Calculated properties

At the r²SCAN level, Li2GeSe3 [Cm, #8] shows an atomic volume of 24.0 Å³/atom.
At the LDA level, ordered Cd0.375Hg0.125Zn0.5Se [R3m, #160] (remark: doubtful: the gap is so narrow that the bands may be crossed or inverted) shows a calculated band gap Eg of 0.11 eV.
According to revTPSS, Ga4NAs2P [R3m, #160] (at 2.5 gigapascals) has an electronic density of states near the Fermi level (within about 0.2 eV) of 0.061 states/eV per atom.
At the MACE-MPA-0 (machine-learned potential) level, Zn3Al2Se6 [R3] shows an atomic volume of 24.8 Å³/atom.
According to BEEF-vdW, CaPd4O8 [R-3m] (+3% biaxial strain in the (0001) plane) has a strain energy Es of 16.40 meV per atom and a half-trace of the in-plane stress tensor (compression negative) of 5.784 GPa.
According to PBE+U, KYV2O7 [P4/mmm] has a heat of formation of -2.70 eV/atom.
According to OFR2, Cr3W6Re2 [C2/m, #12] (remark: doubtful: it includes the strain energy of another functional's geometry) has a heat of formation of 0.12 eV/atom.
According to revTPSS, NbMoIr6 [P-6m2, #187] (remark: doubtful: the average over energy may be far from the value at the Fermi level itself, and can even change the other way) has an electronic density of states near the Fermi level (within about 0.2 eV) of 0.488 states/eV per atom.
According to PBEsol, UCo3 [R-3m, #166] has an electronic density of states near the Fermi level (within about 0.4 eV) of 1.607 states/eV per atom.
According to MACE-MPA-0 (machine-learned potential), RuCoSi [P4/nmm, #129] has a C44 of 103.0 GPa, a νH of 0.344, a polycrystalline longitudinal sound velocity of 5.863 km s⁻¹, a polycrystalline transverse sound velocity of 2.860 km s⁻¹ and a Debye temperature from elastic constants of 416.3 K.
At the mBEEF level, GaS (gallium(II) sulfide) [R-3m, #166] (at 1 gigapascals) (remark: doubtful) shows an electron effective mass m* of 0.54 m_e.
At the PBEsol level, Ta2Mo5 [R-3m, #166] ((10-10) plane strained biaxially by +1%) shows an electronic density of states near the Fermi level (within about 0.2 eV) of 0.470 states/eV per atom, a strain energy Es of 3.822 meV per atom and a half-trace of the in-plane stress tensor (compression negative) of 4.024 GPa.
According to PET-OMat-S (machine-learned potential), YPd [Pnma] has a heat of formation of -0.92 eV/atom. When YPd (phase not stated) is measured, the formation enthalpy is -190 kJ/mol (298 K, high temperature calorimetry).
At the PBE0 level, KYbSe2 [P63/mmc] (remark: 4f levels left out) shows a calculated direct band gap of 4.415 eV.
According to HSE12, LiAlSe2 [I-42d] has a calculated band gap Eg of 4.22 eV. Experiment gives LiAlSe2 (Pna21) a band gap of 3.6 eV (powder, optical band gap).
At the PBEsol level, CsCl-type cesium bromide [Pm-3m, #221] ((110) plane strained biaxially by -2.4%) shows a strain energy Es of 4.982 meV per atom and a half-trace of the in-plane stress tensor (compression negative) of -0.904 GPa.
According to r²SCAN, Rb3ReO4 [Imm2, #44] has an atomic volume of 22.0 Å³/atom.
According to PBEsol, Bi2Si3O9 [P63/m] (+2.4% uniaxial strain along [1-100]) has a calculated direct band gap of 3.486 eV.
According to PBEsol, HfMnRhRu [P-42m, #111] has a calculated band gap Eg of 0.00 eV.
At the r²SCAN level, Co2AgNi5 [P2, #3] shows a total magnetic moment per atom of 0.88 Bohr magnetons per atom.
At the r²SCAN level, NiPdZn10 [Imm2, #44] (ε_[010] = +1.5%, uniaxial) shows a longest Zn–X distance (X = first-shell neighbor) of 2.791 angstrom and an average transverse strain of -0.514 %.
At the HSE06 level, Co2Pt [Cmcm, #63] (parallel (FM) spin order) shows a maximum spin magnetic moment on a single atom of 2.267 μ_B.
According to PBEsol, ordered Hf0.5Zr0.25Ti0.25O2 [P-42m, #111] ((001) plane strained biaxially by -1%) (remark: without LO-TO splitting) has a highest Γ-point phonon frequency of 739 1/cm.
At the PBEsol level, D022 VPt3 [I4/mmm] (+1.5% biaxial strain in the (100) plane, other dimensions held) shows a total magnetic moment per atom of 0.14 Bohr magnetons per atom. Measurements on unstrained VPt3 (I4/mmm) find a saturation moment per atom of 0.025 μB (4.2 K, high-field magnetization to 150 kOe).